crystal & space group & system & functional & remark & theoretical smallest direct gap [eV] & experimental value \\
\hline
TlYS2 & R-3m & (11-20) surface plane, 7.9 Å film & WC & - & 2.188 & - \\
BeZn2S2Se & P3m1 & (11-20) surface plane, 5.6 Å film & PW91 & - & 2.404 & - \\
CdPbO2 & P21/m & (010) surface plane, 8.0 Å film & DFT (PBE) & - & 2.202 & - \\
cubic CdTe & F-43m & (110) surface plane, 11.4 Å film & hybrid DFT (HSE06) & - & 2.194 & bulk CdTe (zincblende, F-43m): band gap = 1.4 eV \\
2H-SiGe & - & - & HSE06@PBE & - & 0.935 & - \\
rhombohedral CdSnO3 & - & - & HSE06@PBE & - & 2.818 & band gap = 3.07 eV (ilmenite) \\
SnSiO4 & P-421m & (100) surface, 8.9 Å film & vdW-DF-cx & - & 2.015 & - \\
Ag2O & - & (111) surface slab, about 11 Å thick, with Se for the outermost O & HSE06+D3(BJ) & - & 1.754 & - \\
Mg3Zn2HgO6 & C2 & (100) surface plane, 14.7 Å film & DFT (PBE) & - & 1.251 & - \\
ZrNBr & Pmmn & sheet, 2 layers & HSE06@PBE & - & 3.125 & - \\
Cs2SiF6 & Fm-3m & (110) surface plane, 9.4 Å film & r²SCAN+rVV10 & - & 7.406 & - \\
BaSeS & Cc & (010) surface plane, 9.8 Å film & HSE06@PBE & - & 2.186 & - \\
ZrSn2S6 & C2/m & freestanding sheet, 2 layers & HSE06@PBE & - & 2.296 & - \\
WMoSe4 & Pmmn & - & HSEsol & - & 1.595 & WMoSe4 (alloy, P63/mmc): smallest direct gap = 1.6 eV (80 K, reflectance) \\
GaAlN2 & P3m1 & - & DFT (LDA) & - & 3.057 & - \\
InTeI & P21/c & freestanding sheet, 1 layer & revPBE+D3(BJ) & - & 1.642 & - \\
4H-SiC & P63mc & (10-10) surface plane, 8.0 Å film, hydrogen-capped & HSEsol & - & 3.668 & bulk SiC (3C, F-43m): smallest direct gap = 5.8 eV (X5v-X1c critical point transition, assigned with band calculation, reflectivity) \\
NaCl-type LiBr & - & - & DFT (r2SCAN) & - & 5.876 & band gap = 7.6 eV (rock salt, mostly low-temperature values) \\
α-LiAlO2 & - & (11-20) surface plane, 14.0 Å film & AM05 & doubtful & 2.898 & - \\
CaHgF4 & Cmmm & (010) surface, 11.1 Å film & PBE+D3 & - & 2.242 & - \\
Au2WS4 & P-42m & freestanding sheet, 2 layers & PBE+D3(BJ) & - & 1.076 & - \\
Pb5S4Te & I4/m & - & DFT (PBE) & - & 0.153 & - \\
SnS2 & Fd-3m & - & hybrid DFT (HSE06) & - & 2.139 & SnS2 (CdI2 type, P-3m1): smallest direct gap = 2.88 eV (single crystal, forbidden direct transitions, optical absorption) \\
Sc2InAl2N5 & C2/m & - & DFT (PBEsol) & - & 1.937 & - \\
Al2PSb & R3m & (11-20) surface plane, 4.1 Å film & HSE06@PBE & - & 2.603 & - \\
HfO2 & P42/nmc & (100) surface, 12.6 Å film & HSE06@PBE & - & 5.275 & bulk HfO2 (phase not stated): smallest direct gap = 5.9 eV \\
ZrTiO4 & P21/m & (010) surface, 7.2 Å film & WC & - & 3.301 & bulk ZrTiO4 (alloy, Pbcn): band gap = 3.65 eV (diffuse reflectance at room temperature) \\
CsLaCdN2 & Cmc21 & (100) surface, 7.4 Å film & DFT (PBEsol) & - & 0.306 & - \\
MgZnO2 & R-3m & (11-20) surface plane, 7.6 Å film & DFT (PBE) & - & 0.828 & MgZnO2 (alloy, P63mc): band gap = 4.5 eV (film) \\
SrI2 & Pnma & (001) surface plane, 4.3 Å film & DFT (PBE) & - & 3.522 & - \\
HfPtS4 & P2/m & freestanding sheet, 1 layer & HSE06@PBE & - & 2.048 & - \\
SnAsSe3 & R-3 & freestanding sheet, 1 layer & HSE06@PBE & - & 1.241 & - \\